First-principles data

PdNi2InSb (space group P3m1) (+2% biaxial strain in the (0001) plane) was studied in LAK, where its electronic DOS in a window of about ±0.2 eV centered on the Fermi energy equals 0.513 states/eV per atom.
Within r²SCAN+SOC, Zr6AlCrO2 (space group Amm2) (at 8 GPa) is found to have an electronic DOS in a window of about ±0.2 eV centered on the Fermi energy of 0.655 states/eV per atom.
Within HSE, tetragonal WNi5Al4 (space group P4/mmm) is found to have a volume of 11.9 Å³/atom.
orthorhombic indium tantalate (space group Cmcm) was studied in AM05, where its calculated lowest direct band-gap energy E_dir equals 3.385 eV.
trigonal FePtF6 (space group P-31c) (AFM, alternating (0001) planes) was studied in HSE, where its maximum local spin moment equals 3.758 μB.
rhombohedral SiCl3 (space group R-3) (under 1 GPa) was studied in r²SCAN+D3(BJ), where its calculated band gap equals 5.41 eV.
trigonal Sn3SeTe2 (space group P-3m1) was studied in GGA-PBEsol, where its volume equals 29.4 Å³/atom.
Within r²SCAN, rhombohedral CoPtCu5 (space group R3m) (at the lattice parameters of CoPtNi5) is found to have an electronic DOS in a window of about ±0.2 eV centered on the Fermi energy of 0.404 states/eV per atom, a spin polarization near E_F of -25.71 % and a maximum local spin moment of 1.915 μB.
Within r²SCAN+rVV10, monoclinic FeCo3Pt4Ni6 (space group Pm) is found to have a magnetic moment of 1.04 μB/atom.
C4N5S3 (space group P-1) (at 6 GPa) was studied in HSE06+D3(BJ), where its calculated band gap equals 0.00 eV.
TlPbBr3 (space group R-3c) was studied in HSE, where its calculated band gap equals 3.07 eV.
rhombohedral ordered Sb0.5P0.5As2Al2 (space group R3m) was studied in r²SCAN, where its formation energy equals -0.39 eV per atom.
Within MACE-MPA-0 (machine-learned potential), tetragonal CaBi2S4 (space group I422) is found to have a stiffness matrix element C11 of 33.23 GPa, a stiffness matrix element C12 of 41.95 GPa, a stiffness matrix element C13 of 10.71 GPa, a stiffness matrix element C33 of 99.76 GPa and a stiffness matrix element C44 of -33.59 GPa.
Within GGA-PBEsol, orthorhombic AgCu2GaS4 (space group Pmn2_1) (-3% [001] uniaxial strain, lateral dimensions fixed) is found to have an electronic DOS in a window of about ±0.4 eV centered on the Fermi energy of 0.627 states/eV per atom, a total energy per atom referenced to zero strain of 8.072 meV per atom and a tension-positive uniaxial stress of -4.617 GPa.
trigonal ReSn2S2Se4 (space group P3m1) was studied in HSE, where its electronic DOS in a window of about ±0.2 eV centered on the Fermi energy equals 0.173 states/eV per atom.
Within r²SCAN+D3(BJ), monoclinic OsHBr2Cl4 (space group C2/m) is found to have a calculated band gap of 0.76 eV.
Within GGA-PBEsol, orthorhombic ordered CuIn0.5Al0.5Se2 (space group Ama2) is found to have a ΔE relative to the I-42m configuration of 30.36 meV per atom.
Within DFT-LDA, trigonal mercury selenide (space group P3_221) (+2.4% [1-100] uniaxial strain) is found to have a m_h* (harmonic average over directions) of 1.111 m_0. Experimentally, unstrained HgSe (zinc blende, F-43m) has a hole mass of 0.78 m_e.
MgTe (space group P42/mnm) was studied in HSE06+BSE, where its reflectance at 589 nm equals 21.50 % and its real refractive index (589 nm) equals 2.729.
tetragonal Cs4CrSe4 (space group I-42m) was studied in HSE, where its magnetic moment equals 0.22 μB/atom.
rhombohedral Pb7SSe5Te (space group R3m) was studied in HSE, where its calculated lowest direct band-gap energy E_dir equals 0.825 eV.
Within Stillinger-Weber (force field), orthorhombic ordered Zn0.2Hg0.8Se0.2Te0.8 (space group Imm2) (remark: without LO-TO splitting) is found to have a top zone-centre optical mode of 258 cm-1.
Within GGA-PBEsol, L12 TiIr3 (space group Pm-3m) (at 4 GPa) is found to have a volume of 13.9 Å³/atom. Experimentally, TiIr3 (Pm-3m) at ambient pressure has a volume of 14.21 Å³/atom (diffraction).
Within HSEsol, Pu4SeS3 (space group Pm-3m) (+1.6% biaxial strain in the (001) plane) is found to have a calculated band gap of 0.00 eV.